DFT results

- Co$_2$SbPO$_6$ (Cmcm, no. 63): PET-OMat-S (machine-learned potential) (remark: not the ground state; without LO-TO splitting) highest Γ-point phonon frequency 1077 cm^-1
- In$_5$PdY$_3$ (P$\bar{6}$2m, no. 189): HSE06 (remark: without LO-TO splitting) highest Γ-point phonon frequency 170 cm^-1
- LiLuPtGe (F-43m): r2SCAN (remark: without LO-TO splitting) highest Γ-point phonon frequency 336 cm^-1
- Mn$_2$NbZr$_2$ (Immm, no. 71): PBEsol (remark: without LO-TO splitting) highest Γ-point phonon frequency 260 cm^-1
- Cd$_2$SeTe (P$\bar{4}$m2, no. 115), +3% uniaxial strain along [100], other dimensions held: r2SCAN (remark: without LO-TO splitting) highest Γ-point phonon frequency 157 cm^-1
- C$_{10}$H$_4$Br$_4$N$_2$ (Cc, no. 9), at 2 GPa: HSE06+D3(BJ) (remark: without LO-TO splitting) highest Γ-point phonon frequency 3255 cm^-1
- HfMn2Zn3 (P4/mmm): HSE06 (remark: not the ground state; without LO-TO splitting) highest Γ-point phonon frequency 199 cm^-1
- Al$_3$NiCo$_2$ (P3m1, no. 156): SevenNet-0 (machine-learned potential) (remark: without LO-TO splitting) highest Γ-point phonon frequency 342 cm^-1
- CaPdCu (Imma): PBEsol (remark: without LO-TO splitting) highest Γ-point phonon frequency 241 cm^-1
- Ti$_6$MoNb (P4/mmm, no. 123): MACE-MPA-0 (machine-learned potential) (remark: without LO-TO splitting) highest Γ-point phonon frequency 223 cm^-1
- CaMgRb$_2$F$_6$ (Fm$\bar{3}$m, no. 225): r2SCAN (remark: without LO-TO splitting) highest Γ-point phonon frequency 485 cm^-1
- CaTiP2O8 (C2/m): MACE-MPA-0 (machine-learned potential) (remark: without LO-TO splitting) highest Γ-point phonon frequency 1150 cm^-1
- NiPt$_2$Pd$_3$Fe$_2$ (Amm2, no. 38): EAM (force field) (remark: without LO-TO splitting) highest Γ-point phonon frequency 257 cm^-1
- Ba4CuAgIn2O8 (I4/mmm): MACE-MPA-0 (machine-learned potential) (remark: without LO-TO splitting) highest Γ-point phonon frequency 674 cm^-1
- Ir3PtCu2 (P4mm): SevenNet-l3i5 (machine-learned potential) (remark: without LO-TO splitting) highest Γ-point phonon frequency 235 cm^-1
- Cu$_2$K$_4$AsSb (Amm2, no. 38): PBEsol (remark: without LO-TO splitting) highest Γ-point phonon frequency 278 cm^-1
- CoPd2IrGe8 (C2): PET-OMat-S (machine-learned potential) (remark: without LO-TO splitting) highest Γ-point phonon frequency 232 cm^-1
- ZnCdTe$_2$ (R3m, no. 160): PBEsol (remark: without LO-TO splitting) highest Γ-point phonon frequency 177 cm^-1
- In$_7$NP$_3$As$_3$ (R3m, no. 160): SevenNet-0 (machine-learned potential) (remark: without LO-TO splitting) highest Γ-point phonon frequency 465 cm^-1
- MgRuBa$_2$N (P4/mmm, no. 123): PBEsol (remark: without LO-TO splitting) highest Γ-point phonon frequency 644 cm^-1
- C5H8F4N2O (C2/c), at 0.5 GPa: rVV10 (remark: without LO-TO splitting) highest Γ-point phonon frequency 3046 cm^-1
- LiAg$_4$Sc$_5$ (P4/mmm, no. 123): MACE-MPA-0 (machine-learned potential) (remark: without LO-TO splitting) highest Γ-point phonon frequency 321 cm^-1
- AlAgPtSc (F$\bar{4}$3m, no. 216): PBEsol (remark: without LO-TO splitting) highest Γ-point phonon frequency 262 cm^-1
- CoMn$_4$Ge (Cmmm, no. 65): PBEsol (remark: doubtful; without LO-TO splitting) highest Γ-point phonon frequency 298 cm^-1
- Y3Sc2Ga2N7 (I4/mmm): PET-OMat-S+D3(BJ) (machine-learned potential) (remark: without LO-TO splitting) highest Γ-point phonon frequency 733 cm^-1
- CdCN2 (I-42d), on the lattice of ZnCN2: PBEsol (remark: without LO-TO splitting) highest Γ-point phonon frequency 2120 cm^-1
- Al$_8$Ga$_4$AuPtY$_2$ (I4/mmm, no. 139): SevenNet-l3i5 (machine-learned potential) (remark: without LO-TO splitting) highest Γ-point phonon frequency 334 cm^-1
- C$_8$H$_6$O$_4$ (P$\bar{1}$, no. 2), at 2 GPa: r2SCAN+D3(BJ) (remark: without LO-TO splitting) highest Γ-point phonon frequency 3278 cm^-1
- Pb$_3$MgSe$_2$Te$_2$ (Cmm2, no. 35): PET-MAD-S 1.6 (machine-learned potential) (remark: without LO-TO splitting) highest Γ-point phonon frequency 251 cm^-1
- Pd$_{12}$WMg$_3$ (P4/mmm, no. 123): EAM (force field) (remark: without LO-TO splitting) highest Γ-point phonon frequency 340 cm^-1
- Zn$_2$HgCdTe$_4$ (Cm, no. 8): PBEsol (remark: without LO-TO splitting) highest Γ-point phonon frequency 179 cm^-1
- CO2 (Pnma): rVV10 (remark: without LO-TO splitting) highest Γ-point phonon frequency 2320 cm^-1 [experimental value: CO2 (alpha-CO2 (cubic), Pa-3): highest zone-centre phonon = 2344 cm⁻¹ (film, 65 K, infrared transmission spectroscopy)]